DFT (PBEsol) run on TlAlPAs in P3m1 finished: lowest zone-centre optic mode frequency (negative when imaginary) = 47.98 cm^-1
DFT (PBEsol) run on Mo2S3Te, sheet finished: EA = 3.90 eV
LAK run on delta-AuSn finished: cell volume per atom = 25.0 A^3/atom [expt.: volume 22.35 Å³/atom (diffraction)]
Stillinger-Weber (force field) run on Cd2SSe in P-4m2, -2% uniaxial strain along [100] finished: lowest zone-centre optic mode frequency (negative when imaginary) = 117.4 cm^-1
DFT (PBEsol) run on ScSnSbSe4, two-dimensional crystal (remark: doubtful) finished: IP = 4.86 eV
vdW-DF-C09 run on La2MoO6 in P-31m finished: electron effective mass = 0.77 m_0
PET-OMAD-S (machine-learned potential) run on Si3Sb4 in P63/m (remark: without LO-TO splitting) finished: highest optical phonon frequency at Γ = 334 cm^-1
SevenNet-0 (machine-learned potential) run on ScGa2AlO6 in R-3, ordering with R-3 symmetry, 100% of pairs unlike finished: formation energy from the elements = -2.54 eV atom⁻¹